Computed values

formula, space group, case, functional, remark, result, measured
B2NP, R3m, -, SCAN, doubtful: it includes the strain energy of another functional's geometry, heat of formation -0.37 eV atom⁻¹, -
trigonal WMo₃Se₅Te₃, P3m1, at p = 2 GPa, rev-vdW-DF2, -, calculated lowest direct bandgap 0.771 eV, -
rhombohedral MgZnO₂, R3m, -, vdW-DF-cx, -, calculated band gap Eg 1.76 eV, "Mg0.5Zn0.5O (alloy): band gap = 4.5 eV (film, metastable solid solution)"
orthorhombic HfZrO₄, Pmmn, under uniaxial strain of -0.5% in the [100] direction, PET-OMat-S+D3(BJ) (machine-learned potential), -, energy relative to the unstrained structure 0.193 meV/atom; uniaxial stress σ (positive in tension) -1.155 GPa, -
MgSn5O6, P4mm, +0.75% biaxial strain in the (001) plane, CHGNet 0.3.0+D3(BJ) (machine-learned potential), -, energy relative to the unstrained structure 0.585 meV/atom; half-trace of the in-plane stress tensor (compression negative) 0.812 GPa, -
rhombohedral Hf₃NbN₄, R3̄m, "biaxial ε∥ = -3%, (0001) plane", GGA-PBE, -, half-trace of the in-plane stress tensor (compression negative) -14.41 GPa, -
NbV3C2N2, Pmm2, -, PET-MAD-S 1.6 (machine-learned potential), without LO-TO splitting, highest-frequency Γ mode without LO–TO splitting 736 1/cm, -
monoclinic TeCrO₆, Pm, -, PET-OMAD-S+D3(BJ) (machine-learned potential), -, lowest Γ-point phonon frequency excluding acoustic modes (imaginary reported as negative) 54.33 1/cm, -
Cu2GaScO4, P-3m1, -, SevenNet-0 (machine-learned potential), -, heat of formation -1.86 eV atom⁻¹, -
orthorhombic CaSrHf₂O₆, Amm2, -, SevenNet-l3i5 (machine-learned potential), -, volume 13.6 A^3/atom, -
vacancy-ordered double perovskite Rb2TeCl6, Fm-3m, -1.2% biaxial strain in the (001) plane, DFT-LDA, -, conduction-band effective mass 0.44 m_e, -
orthorhombic Ba₄MgZnAs₄, I222, "-2.25% equibiaxial strain in (001), other strain components zero", GGA-PBE, -, ⟨dNN⟩ 2.894 Å; minimum first-shell distance around As 2.612 Å; first-shell As bond distance (max.) 2.660 Å, -
hexagonal SrAgAs, P6₃/mmc, under uniaxial strain of +1.2% in the [11̄00] direction, DFT-LDA, -, calculated band gap Eg 0.00 eV, -
fluorite HfH2, Fm-3m, -, DFT-LDA, -, lowest Γ-point phonon frequency excluding acoustic modes (imaginary reported as negative) 1138 1/cm, -
monoclinic CuCdZn₂O₄, Pm, -, MACE-MPA-0 (machine-learned potential), -, modulus of rigidity (Hill average) 21.35 GPa; Young's modulus (Voigt–Reuss–Hill average) 57.31 GPa, -
orthorhombic BaSrNbZrO₆, Pmmm, -, MACE-MPA-0 (machine-learned potential), -, volume 14.5 A^3/atom, -
GaAl3O6, R3, -, GGA-PBEsol, -, a-axis lattice constant 4.832 Å; length of lattice vector c 13.12 Å; density 4.631 g/cm³; ⟨dNN⟩ 1.873 Å; minimum first-shell distance around Al 1.867 Å; first-shell Al bond distance (max.) 1.984 Å, -
ZrMoS₄, -, "sheet, under an in-plane biaxial strain of +0.5%", GGA-PBE, -, electron affinity (EA) 6.19 eV, -
rhombohedral ZnSnO₃, R32, "biaxial ε∥ = +2.4%, (0001) plane", DFT-LDA, -, calculated lowest direct bandgap 0.943 eV, "unstrained ZnSnO3 (R-3): band gap = 3.7 eV (powder, optical absorption)"
rhombohedral VGe₂Sb, R3m, -, r²SCAN, -, DOS near EF (about ±0.2 eV) 0.757 states/eV per atom; Fermi-surface average of vF 2.472 10⁵ m/s, -
cubic Si₃Ge₅, P4̄3m, "biaxial ε∥ = +1%, (001) plane", DFT-LDA, -, energy relative to the unstrained structure 2.033 meV/atom; half-trace of the in-plane stress tensor (compression negative) 1.531 GPa, -
trigonal Si₂CGe, P3m1, -, GFN1-xTB (tight binding), -, volume 16.6 A^3/atom, -
orthorhombic TiTa₂NbO₈, Imm2, -, GGA-PBEsol, -, DOS near EF (about ±0.4 eV) 0.499 states/eV per atom; spin polarisation in the vicinity of the Fermi level 9.83 %, -
wurtzite GaP, P6₃mc, "biaxial ε∥ = -1.5%, (0001) plane", RPBE, -, conduction-band effective mass 0.33 m_e, "GaP (F-43m): electron mass = 0.25 m_e (n-type, cyclotron mass, B along [100], pulsed-field cyclotron resonance)"
orthorhombic Mg₂Zn₂S₃Se, Amm2, "biaxial ε∥ = +2%, (100) plane", optB88-vdW, -, calculated band gap Eg 1.90 eV, -
monoclinic Ga₆AlInP₈, Pm, under uniaxial strain of +1.6% in the [010] direction, GGA-PBE, -, calculated lowest direct bandgap 1.256 eV, -
cubic Ti₃SiC₄, P4̄3m, -, PET-OMat-S (machine-learned potential), -, heat of formation -0.08 eV atom⁻¹, -
rhombohedral Li₂TaOsSe₆, R3, -, GGA-PBE, -, Fermi-level density of states 0.715 states/eV per atom, -
rhombohedral B₆N₅P, R32, at p = 4 GPa, GFN1-xTB (tight binding), -, harmonic average of the effective mass of holes over crystal directions 0.678 m_e, -
In5Al3N8, C2/m, -0.5% biaxial strain in the (010) plane, GGA-PBEsol, -, harmonic average of the effective mass of holes over crystal directions 0.680 m_e; energy relative to the unstrained structure 0.833 meV/atom; half-trace of the in-plane stress tensor (compression negative) -2.225 GPa, -
rhombohedral BiSb₃SeTe₅, R3m, under uniaxial strain of +3% in the [11̄00] direction, r2SCAN+D4, doubtful: the gap is so narrow that the bands may be crossed or inverted, calculated lowest direct bandgap 0.097 eV, -
trigonal W₂SSe₃, P3m1, "biaxial ε∥ = -1.2%, (0001) plane", GFN1-xTB (tight binding), doubtful: it relaxed to a cell whose proportions differ from the given one's by over 8%, volume 17.9 A^3/atom, -